| compound | symmetry | system | method | result | experimental value |
|---|---|---|---|---|---|
| AlCuV2 | P4/mmm | - | HISS | lowest Γ-point phonon frequency excluding acoustic modes (imaginary reported as negative) 198.9 1/cm | - |
| Al3Ni5 | Cmmm | +3% (010) biaxial strain, out-of-plane dimension fixed | PBEsol | lowest Γ-point phonon frequency excluding acoustic modes (imaginary reported as negative) 112.2 1/cm | - |
| Bi2ClLaO4 | P4/mmm | - | r2SCAN | lowest Γ-point phonon frequency excluding acoustic modes (imaginary reported as negative) 51.82 1/cm | - |
| Al4As4InP | R3m | - | PBEsol | lowest Γ-point phonon frequency excluding acoustic modes (imaginary reported as negative) 38.03 1/cm | - |
| Cl6INa | R-3 | - | PET-MAD-S 1.6+D3(BJ) (machine-learned potential) | lowest Γ-point phonon frequency excluding acoustic modes (imaginary reported as negative) 77.60 1/cm | - |
| LiNaS4Ta2 | P-3m1 | - | PBEsol | lowest Γ-point phonon frequency excluding acoustic modes (imaginary reported as negative) 45.70 1/cm; direction-averaged lattice contribution to the thermal conductivity at 300 K 13.59 W/(m K); in-plane (⊥ c) lattice thermal conductivity at 300 K 19.14 W/(m K); κ_L,c(300 K) 2.492 W/(m K); mean phonon thermal conductivity κ_ph at 300 K, excluding phonon-isotope scattering 13.66 W/(m K) | - |
| InN | F-43m | +1.2% biaxial strain in the (001) plane | PBEsol | lowest Γ-point phonon frequency excluding acoustic modes (imaginary reported as negative) 437.6 1/cm; direction-averaged lattice contribution to the thermal conductivity at 300 K 114.4 W/(m K); in-plane (⊥ c) lattice thermal conductivity at 300 K 115.0 W/(m K); κ_L,c(300 K) 113.1 W/(m K); mean phonon thermal conductivity κ_ph at 300 K, excluding phonon-isotope scattering 115.9 W/(m K) | unstrained InN (P63mc): thermal conductivity 1.2 W/(cm K), thermal conductivity 120 W/(m K) (295 K) |
| BRu3V | Pm-3m | - | PBEsol | lowest Γ-point phonon frequency excluding acoustic modes (imaginary reported as negative) -70.37 1/cm | - |